DFT results

When PdHg<sub>2</sub>I<sub>6</sub> (No. 2) is calculated with optB86b-vdW, the density is 6.34 g/cm³.

When VCaSrO<sub>4</sub> (No. 5) is calculated with r2SCAN+U, the ΔH<sub>f</sub> is -3.0 eV/atom.

We ran r2SCAN+U on UGeO4 (I41/a) and found that its atomic volume is 12 Å^3/atom. As measured, UGeO4 (I41/a) has a volume of 12.09 Å³/atom (diffraction).

We ran r2SCAN+U+rVV10 on Cs<sub>3</sub>Co<sub>2</sub>Cl<sub>7</sub>O<sub>4</sub> (No. 35) and found that its net spin moment is 0.0 μB per atom.